PtNb2S6 [C2/m], two-dimensional crystal, 1 layer
functional: TM
remark: doubtful: it includes the strain energy of another functional's geometry
ΔHf: -0.9 eV/atom

CaAg2 [Imma]
functional: r2SCAN
mean density of states in a window of roughly ±0.4 eV centred on EF: 0.392 states/eV per atom

BaLa2ZnO5 [I4/mcm], cadmium atom occupying a zinc lattice site (Cd_Zn), 1 in 4
functional: r2SCAN+D3(BJ)-ATM
calculated widest DOS gap near the Fermi level EF: 3.464 eV
calculated energy separation between the highest filled and lowest empty states: 3.464 eV
experiment: BaLa2ZnO5 (I4/mcm): optical gap = 4.7 eV (roughly, from a Tauc plot for an indirect gap, at an unstated temperature, by diffuse reflectance, on a powder)

huntite-type TbAl3B4O12, chlorine atom occupying an oxygen lattice site (Cl_O) (site 1 of 3), 1 in 24
functional: mBEEF
remark: doubtful: it includes the strain energy of another functional's geometry
energy of substitution: 6.2 eV

TiSnS3Se, neutral missing tin atom (v_Sn) in a sheet, 36-atom cell, from the pure elements
functional: PBEsol
formation energy: 2.3 eV

CrNi5 [P-62m], (10-10) surface plane, 7.4 Å film
functional: HSE06
remark: doubtful
WF: 4.1 eV

MgLaNO [Pca21]
functional: r2SCAN
cell parameter a: 5.747 Å
lattice constant b: 8.116 Å
unit-cell parameter c: 5.390 Å

RaSrHfSnO6 [F-43m], Nb substituting for Hf, 1 in 4
functional: revTPSS
calculated widest DOS gap near the Fermi level EF: 3.731 eV
calculated energy separation between the highest filled and lowest empty states: 0.000 eV

Cu2SiO3 [Cmc2_1], (110) surface plane, 4.7 Å film
functional: HSE06
surface energy: 0.5 J m-2

double perovskite Ba2MoNiO6
functional: optPBE-vdW
remark: not the ground state
maximum local spin moment: 1.579 μ_B
experiment: ordered moment = 2.04 μB (for Ni, neutron powder diffraction)

CoNi3CuAl5 [P4mm], Pt substituting for Ni (site 1 of 3), 1 in 12
functional: SevenNet-l3i5 (machine-learned potential)
energy of substitution: -0.6 eV

ZrTeS4, Se substituting for S (next to 2 Te and 1 Zr) in a sheet, 1 in 48
functional: HSE06
remark: doubtful: the cells may differ in a second way, such as a distortion that only some of them made, so their differences needn't come from the stated change
calculated widest DOS gap near the Fermi level EF: 1.934 eV
calculated energy separation between the highest filled and lowest empty states: 1.934 eV

PtTe2 [P-3m1], indium atom occupying a platinum lattice site (In_Pt), 1 in 9
functional: r2SCAN+rVV10
remark: doubtful: it relaxed to a cell whose proportions differ from the given one's by over 8%
mean density of states in a window of roughly ±0.4 eV centred on EF: 0.381 states/eV per atom

Pd3Te2 [Cmcm], (100) surface plane, 3.9 Å film
functional: r2SCAN
average nearest-neighbor distance: 2.571 Å
slab thickness between the outermost nuclei: 4.666 Å
minimum distance between any two atoms: 2.547 Å

U2SbN2 [P-3m1]
functional: LDA
mean density of states in a window of roughly ±0.4 eV centred on EF: 1.918 states/eV per atom
spin polarisation of the electronic states near the Fermi level: 50.25 %
maximum local spin moment: 0.985 μ_B

SnPS3 [R-3], two-dimensional crystal, 3 layers
functional: rev-vdW-DF2
calculated bandgap energy: 1.6 eV

Sc2SbTe [R-3m], (11-20) surface plane, 6.2 Å film
functional: r2SCAN
calculated bandgap energy: 0.0 eV

β-AgGaO2, (010) surface plane, 14.2 Å film
functional: HSE06
calculated bandgap energy: 1.8 eV
experiment: bulk AgGaO2 (Pna21): band gap = 2.19 eV (powder)

Fr4RbBr5 [Immm], (010) surface, 3.6 Å film
functional: HSE06
average nearest-neighbor distance: 3.675 Å
slab thickness between the outermost nuclei: 0.000 Å
minimum distance between any two atoms: 3.543 Å

Nb2WCrC2 [P4mm], neutral missing chromium atom (v_Cr), 24-atom cell
functional: HSE06
mean density of states in a window of roughly ±0.4 eV centred on EF: 0.335 states/eV per atom

CoNi5 [P-6m2], (11-20) surface plane, 6.1 Å film
functional: r2SCAN
WF: 4.4 eV

YZnGa3, slab cut parallel to the (100) plane, about 8 Å thick, with Sn for the outermost Ga
functional: r2SCAN
remark: doubtful
mean density of states in a window of roughly ±0.2 eV centred on EF: 0.317 states/eV per atom

Cs2KAu3C6 [C2/m]
functional: GAM
electron band mass: 0.44 mₑ

ScNaNb2O7 [C2]
functional: r2SCAN
cell volume per atom: 15 Å³ per atom

TiNiCuZn [F-43m], zirconium atom occupying a titanium lattice site (Zr_Ti), 1 in 8
functional: rev-vdW-DF2
mean density of states in a window of roughly ±0.4 eV centred on EF: 0.713 states/eV per atom

Ag2AlBSe4 [I-4], (100) surface plane, 11.5 Å film
functional: HSE06
electron affinity χ: 4.7 eV

IrAsTe [P2_1/c], (001) surface plane, 12.4 Å film
functional: TM
remark: doubtful: it includes the strain energy of another functional's geometry
surface energy: 1.1 J m-2

modified spinel Zn2SiO4, gold atom occupying a silicon lattice site (Au_Si), 1 in 4
functional: r2SCAN
energy of substitution: 11.3 eV

SnW2MoS8 [Pmm2], tantalum atom occupying a tungsten lattice site (Ta_W) (site 1 of 2), 1 in 4
functional: HSE06+D3(BJ)
energy of substitution: -1.2 eV

ScNi2P2 [I4/mmm], (100) surface plane, 7.4 Å film
functional: vdW-DF-cx
mean density of states in a window of roughly ±0.2 eV centred on EF: 0.534 states/eV per atom

Cu3InO6 [C2/m], Au substituting for Cu (4-fold site), 1 in 9
functional: r2SCAN
remark: doubtful: two programs disagree under PBEsol
total magnetic moment per cell: 11.81 μ_B

NbNi2Te2Se [P-1], neutral selenium-on-niobium antisite (Se_Nb), 36-atom cell, from the pure elements
functional: PBEsol
remark: doubtful: it includes the strain energy of another functional's geometry
formation energy: 3.0 eV